Computed values

At the GGA-PBE level, tin dioxide (SnO₂) (space group Fd3̄m) shows a lowest optical phonon at the zone centre (negative if imaginary) of -127.7 cm⁻¹, a mean electronic relative permittivity of 2.778, a long-wavelength refractive index (mean over directions) of 1.667 and a birefringence (extraordinary less ordinary index) of 0.000. Experiment gives SnO2 (P42/mnm) an electronic permittivity of 4.1 (approximate value) and a refractive index of 2 (mean index). Experiment gives SnO2 (cassiterite, P42/mnm) a size of the birefringence of 0.1 (single crystal, natural gem).
At the GGA-PBEsol level, 2H delafossite copper aluminum oxide (P = 10 GPa) shows a change in volume of -5.052 %.
According to AM05, TiSiO4 (space group P2) (-1.2% uniaxial strain along [010]) has a calculated band gap of 3.55 eV.
According to GFN1-xTB (tight binding), cubic dititanium carbide (biaxially strained by +1.5% in the (001) plane) has a volume of 12.9 Å³ per atom.
According to LDA, SrLa₂HfO₆ (space group P2₁/c) (strained +2.4% in shear between [001] and [010]) (remark: doubtful) has a mean electron effective mass of 1.84 electron masses.
According to SevenNet-l3i5 (machine-learned potential), Au₃PdCu₄Sn₄ (space group Amm2) has a lowest optical phonon at the zone centre (negative if imaginary) of 27.00 cm⁻¹.
At the r2SCAN+rVV10 level, TaNb₂CN₂ (space group P3m1) (remark: doubtful: it includes the strain energy of another functional's geometry) shows a formation energy of -1.09 eV per atom.
According to MACE-MPA-0 (machine-learned potential), Mn₂TeSe (space group P3m1) has a bulk modulus of 39 GPa.
According to r²SCAN, SnSi₁₁ (space group C222) (biaxially strained by +0.75% in the (001) plane) has a volume of 16.5 Å³ per atom.
According to GGA-PBEsol, Li2NbBiO6 (space group R-3) (+0.8% biaxial strain in the (0001) plane) has a strain normal to the (0001) plane of -0.729 %.
According to GGA-PBE, VFe₂P₂ (space group Pbcm) has a net magnetic moment of 0.29 μB per atom.
According to PBE+D3(BJ), hafnium disulfide (HfS₂) (space group P3̄m1) (lattice fixed to that of NbS₂) has a density of states within about 0.2 eV of the Fermi level of 0.112 states/eV per atom.
At the GGA-PBE level, PbSnSTe (space group Pmmn) (uniaxial strain ∥ [001]: -1.2%) shows a lowest optical phonon at the zone centre (negative if imaginary) of -57.18 cm⁻¹.
According to MACE-MPA-0 (machine-learned potential), GaScO₃ (space group R3̄c) has a volume of 12.0 Å³ per atom.
At the GGA-PBEsol level, KLaHf2O6 (space group P4/mmm) (at 1.5 GPa) shows a change in volume of -0.818 %.
At the WC level, Au₅Pd₃Sn₈ (space group P3̄m1) (ε_biax = +1.5% in the (0001) plane, all other strains zero) shows a density of states within about 0.4 eV of the Fermi level of 0.398 states/eV per atom.
At the GW (G₀W₀@LDA) level, GaAl₂N₃ (space group P3m1) shows a calculated smallest direct gap of 4.225 eV. Experimentally, GaAl2N3 (alloy, P63mc) has a band gap of 4.87 eV (film, optical transmittance and reflectance).
According to r²SCAN, YRe₂SiC (space group Cmcm) (uniaxial strain ∥ [001]: +1%) has a volume of 15.6 Å³ per atom.
At the GGA-PBEsol level, BaSb2 (space group Pa-3) shows a density of states within about 0.4 eV of the Fermi level of 1.203 states/eV per atom and an energy relative to the P21/m structure of 550.5 meV/atom.
According to PBE+D3(BJ), Hf₃SnSe₈ (space group P3̄m1) (biaxially strained by +0.8% in the (0001) plane) has a volume of 25.1 Å³ per atom.
According to GGA-PBEsol, silver antimony selenide (AgSbSe₂) (space group R3̄m) has a formation energy of -0.19 eV per atom. Experimentally, AgSbSe2 (Fm-3m) has a formation enthalpy of -91 kJ/mol (298 K, EMF).
At the r²SCAN level, dyscrasite (Ag₃Sb) (space group Pmm2) (strained +1.5% in shear between [001] and [010]) shows a mean distance to the nearest neighbour of 2.907 Å, a shortest distance from Ag to its first shell of neighbours of 2.883 Å and a longest distance from Ag to its first shell of neighbours of 3.242 Å.
At the PET-OMAD-S (machine-learned potential) level, Pt₁₀PbSnSi₂ (space group Pmmm) (strained +5.4% in shear between [100] and [010]) shows an energy relative to the unstrained cell of 7.799 meV/atom and a shear stress of 2.991 GPa.
At the GGA-PBEsol level, gallium arsenide (GaAs) (uniaxial ε_[111] = +2%, ε_⊥ = 0) shows a mean distance to the nearest neighbour of 2.462 Å, a shortest distance from Ga to its first shell of neighbours of 2.462 Å and a longest distance from Ga to its first shell of neighbours of 2.483 Å.